First-principles data

Ge3Si3N8 (space group R-3m)
functional: PET-OMAD-S (machine-learned potential)
bulk modulus B_0: 268 GPa

Pb2SSe (space group R-3m)
functional: DFT (PBE)
bulk modulus B_0: 50 GPa

GeSSe (space group P2/m)
functional: PBE+D3(BJ)
bulk modulus B_0: 40 GPa

CuPt-ordered GaAlAs2 (space group R3m)
functional: DFT-LDA
bulk modulus B_0: 74 GPa

In2SeS (space group R3m)
functional: PET-OMat-S+D3(BJ) (machine-learned potential)
bulk modulus B_0: 31 GPa

In2Al2P3Sb (space group Pm)
functional: r²SCAN+rVV10
bulk modulus B_0: 70 GPa

CaTiO3 (calcium titanium trioxide) (space group Pm-3m), on the lattice of SrTiO3
functional: DFT (PBE)
bulk modulus B_0: 144 GPa
lab value: unstrained CaTiO3 (Pnma): bulk modulus = 175 GPa (ultrasonic interferometry)

MgZn5O6 (space group P3m1)
functional: DFT (PBEsol)
bulk modulus B_0: 140 GPa

HfWN (space group Cm)
functional: PET-MAD-S 1.6 (machine-learned potential)
bulk modulus B_0: 264 GPa

GaAl2P2N (space group P3m1)
functional: MACE-MPA-0 (machine-learned potential)
bulk modulus B_0: 101 GPa

NbP2 (niobium diphosphide) (space group I4/mmm)
functional: DFT (PBEsol)
bulk modulus B_0: 183 GPa

Pd2GeSi (space group P2_1/m)
functional: DFT (PBE)
bulk modulus B_0: 129 GPa

Hf2Ti2CN3 (space group Cm)
functional: PET-MAD-S 1.6 (machine-learned potential)
bulk modulus B_0: 236 GPa

Zn3GaAlO6 (space group R3m)
functional: SevenNet-0 (machine-learned potential)
bulk modulus B_0: 158 GPa

ZrTa8AlC6 (space group P-6m2)
functional: MACE-MPA-0 (machine-learned potential)
bulk modulus B_0: 255 GPa

CsAgF2 (space group P4/mmm)
functional: PBE+D3
bulk modulus B_0: 34 GPa

ZnHgSeTe (space group P3m1)
functional: PET-OMat-S (machine-learned potential)
bulk modulus B_0: 41 GPa

cubic Rb3Bi
functional: DFT (PBEsol)
bulk modulus B_0: 11 GPa

cubic SrSnO3 (space group Pm-3m)
functional: DFT-LDA
bulk modulus B_0: 174 GPa

face-centered cubic gold
functional: DFT (PBEsol)
bulk modulus B_0: 176 GPa
lab value: bulk modulus = 167 GPa (fcc, ultrasonic)

KSn2AsBr2 (space group P-6m2)
functional: DFT (PBEsol)
bulk modulus B_0: 32 GPa

NaBiRu2O6 (space group R3)
functional: MACE-MPA-0 (machine-learned potential)
bulk modulus B_0: 123 GPa

simple cubic elemental bismuth
functional: DFT-LDA
bulk modulus B_0: 58 GPa
lab value: Bi (R-3m): bulk modulus = 31.5 GPa (300 K)

Li2Mg4PtNi (space group R-3m)
functional: PET-OMat-S (machine-learned potential)
bulk modulus B_0: 62 GPa